1. MnCoPdNi in Pmm2: PBEsol a-axis length 2.629 Å, length of lattice vector b 3.562 Å, lattice constant c 5.199 Å, ρ_calc 9.516 g/cm³, mean nearest-neighbour (NN) spacing 2.460 Å, minimum nearest-neighbour distance 2.411 Å
2. beta-yttrium disilicate, point defect Al_{Si}, Al doping level: 25%: PBEsol a-axis length 6.804 Å, length of lattice vector b 9.094 Å, lattice constant c 4.833 Å, mean dopant–neighbour distance over the 4 closest atoms 1.763 Å, ΔV_atom/V_atom 2.278 %
3. InGa3Te2S2 in P3m1, I substituting for Te (site 2 of 2), 1 in 8: PBE+D3(BJ) a-axis length 3.923 Å, lattice constant c 16.26 Å, mean dopant–neighbour distance over the 3 closest atoms 2.795 Å, ΔV_atom/V_atom -0.115 %
4. lautite (CuAsS), point defect Al_{As}, 1 out of 8: PBE a-axis length 11.38 Å, length of lattice vector b 3.879 Å, lattice constant c 5.405 Å, mean dopant–neighbour distance over the 4 closest atoms 2.448 Å, ΔV_atom/V_atom -0.451 %
5. orthorhombic ZnSiN2 in Pna21: r2SCAN a-axis length 5.237 Å, length of lattice vector b 6.257 Å, lattice constant c 5.025 Å, ρ_calc 4.900 g/cm³, mean nearest-neighbour (NN) spacing 1.813 Å, minimum nearest-neighbour distance 1.735 Å [measured: a = 5.246, b = 6.28, c = 5.022 Å (powder XRD, on the paper's own axes)]
6. indium (In) in Im-3m, cubic: PBEsol a-axis length 3.710 Å, ρ_calc 7.469 g/cm³, mean nearest-neighbour (NN) spacing 3.213 Å, mean In–neighbor distance (8 nearest neighbors) 3.213 Å [measured: In (distorted fcc, I4/mmm): density = 7.3 g/cm³]
7. aluminum nitride (AlN), point defect As_{N}, 1 out of 18: LDA a-axis length 3.141 Å, lattice constant c 5.037 Å, mean dopant–neighbour distance over the 4 closest atoms 2.244 Å, ΔV_atom/V_atom 4.772 %
8. ScGaO3 in C2/m, monoclinic: PBE a-axis length 12.98 Å, length of lattice vector b 3.198 Å, lattice constant c 6.013 Å, ρ_calc 4.433 g/cm³, mean nearest-neighbour (NN) spacing 1.909 Å, β (conventional cell) 102.4 °
9. HfSnS2Se2 in P3m1, trigonal, point defect F_{S} (next to 3 Hf), 1 out of 8: r²SCAN+D3(BJ) a-axis length 3.691 Å, lattice constant c 12.19 Å, mean dopant–neighbour distance over the 3 closest atoms 2.338 Å, ΔV_atom/V_atom -1.829 %
10. V6GaSi in Pm-3: PBE a-axis length 4.744 Å
11. zinc metasilicate (ZnSiO3) in Cm, monoclinic: PBE a-axis length 13.63 Å, length of lattice vector b 2.784 Å, lattice constant c 5.931 Å
12. NbVO5 in Pnma, orthorhombic: PBEsol a-axis length 11.90 Å, length of lattice vector b 5.552 Å, lattice constant c 6.980 Å
13. NaLiNb2O6 in R3, rhombohedral, point defect Mg_{Li}, 1 out of 4: PBEsol a-axis length 5.337 Å, lattice constant c 13.79 Å, mean dopant–neighbour distance over the 6 closest atoms 2.155 Å, ΔV_atom/V_atom -0.200 %
14. Ba2SrTi3O9 in P4mm, tetragonal, point defect Cl_{O} (site 6 of 6), Cl doping level: 11.1%: PBEsol a-axis length 3.972 Å, lattice constant c 13.30 Å, average distance from the dopant site to its nearest neighbor 2.655 Å, ΔV_atom/V_atom 12.20 %
15. Mn5Si3-type Y5Si3, point defect Bi_{Si}, Bi doping level: 8.33%: r2SCAN a-axis length 8.508 Å, lattice constant c 6.400 Å, mean dopant–neighbour distance over the 11 closest atoms 3.300 Å, ΔV_atom/V_atom 1.374 %
16. elpasolite cesium silver antimony chloride: PBEsol a-axis length 10.57 Å, ρ_calc 3.979 g/cm³, mean nearest-neighbour (NN) spacing 2.861 Å, mean Cs–neighbor distance (12 nearest neighbors) 3.738 Å [measured: a = 10.664 Å (single crystal, 213 K, single-crystal X-ray diffraction)]
17. InGaPAs in P3m1, trigonal: PBE a-axis length 4.129 Å, lattice constant c 6.796 Å
18. MgZnO2 in P3m1, trigonal, point defect Mn_{Zn} (site 3 of 3), Mn doping level: 16.7%: PBEsol a-axis length 3.273 Å, lattice constant c 15.45 Å, mean dopant–neighbour distance over the 4 closest atoms 2.019 Å, ΔV_atom/V_atom 0.930 %
19. Fe2ZnHgSb4 in P-3m1, trigonal: PBEsol a-axis length 4.202 Å, lattice constant c 21.12 Å
20. Hf2Ti2NbN5 in R3m, Ta substituting for Nb, 1 in 4: r2SCAN a-axis length 3.113 Å, lattice constant c 37.99 Å, mean dopant–neighbour distance over the 6 closest atoms 2.196 Å, ΔV_atom/V_atom 0.027 %
21. TiTaRu2 in Pmma: PBE a-axis length 4.438 Å, length of lattice vector b 3.087 Å, lattice constant c 8.931 Å, ρ_calc 11.70 g/cm³, mean nearest-neighbour (NN) spacing 2.661 Å, minimum nearest-neighbour distance 2.643 Å
22. InAlPAs in P3m1, trigonal, point defect C_{As}, 1 out of 9: PBE a-axis length 4.053 Å, lattice constant c 6.745 Å, mean dopant–neighbour distance over the 4 closest atoms 2.155 Å, ΔV_atom/V_atom -3.323 %
23. TlIn in R-3m, Cd substituting for Tl, 25% Cd: r2SCAN a-axis length 3.373 Å, lattice constant c 16.57 Å, mean dopant–neighbour distance over the 12 closest atoms 3.376 Å, ΔV_atom/V_atom -3.531 %
24. MgCdZnO3 in Imm2, Cu substituting for Cd, 1 in 5: PBE a-axis length 3.335 Å, length of lattice vector b 3.342 Å, lattice constant c 14.42 Å, mean dopant–neighbour distance over the 4 closest atoms 2.021 Å, ΔV_atom/V_atom -2.452 %
25. MoTiSe2Te2 in P3m1, trigonal, point defect Bi_{Se} (next to 3 Ti), 1 out of 8: r²SCAN+D3(BJ) a-axis length 3.498 Å, lattice constant c 13.63 Å, mean dopant–neighbour distance over the 3 closest atoms 2.884 Å, ΔV_atom/V_atom 1.314 %
26. WMoSe4 in C2/m: PBE+D3(BJ) a-axis length 26.13 Å, length of lattice vector b 3.280 Å, lattice constant c 5.682 Å, ρ_calc 8.323 g/cm³, mean nearest-neighbour (NN) spacing 2.531 Å, β (conventional cell) 102.6 °
27. bütschliite K2CaC2O6, point defect Na_{K}, 1 out of 8: PBE a-axis length 5.410 Å, lattice constant c 18.65 Å, mean dopant–neighbour distance over the 12 closest atoms 2.939 Å, ΔV_atom/V_atom -0.299 %
28. NbWS3Se in P3m1, trigonal: PBE+D3(BJ) a-axis length 3.252 Å, lattice constant c 12.22 Å
29. TiTaW2 in Pmmm, orthorhombic: PBEsol a-axis length 3.168 Å, length of lattice vector b 4.478 Å, lattice constant c 4.529 Å
30. omega-zirconium, point defect Ti_{Zr} (11-fold site), Ti doping level: 11.1%: LDA a-axis length 4.877 Å, lattice constant c 3.058 Å, mean dopant–neighbour distance over the 11 closest atoms 3.041 Å, ΔV_atom/V_atom -2.621 %
31. Mn3Fe3Si2 in R3m, Cr substituting for Mn (next to 4 Fe and 4 Mn), 8.33% Cr: PBE (remark: doubtful) a-axis length 3.956 Å, lattice constant c 19.41 Å, mean dopant–neighbour distance over the 8 closest atoms 2.412 Å, ΔV_atom/V_atom -0.301 %
32. Ag2InSn in P4/mmm, tetragonal: PBEsol a-axis length 4.382 Å, lattice constant c 4.240 Å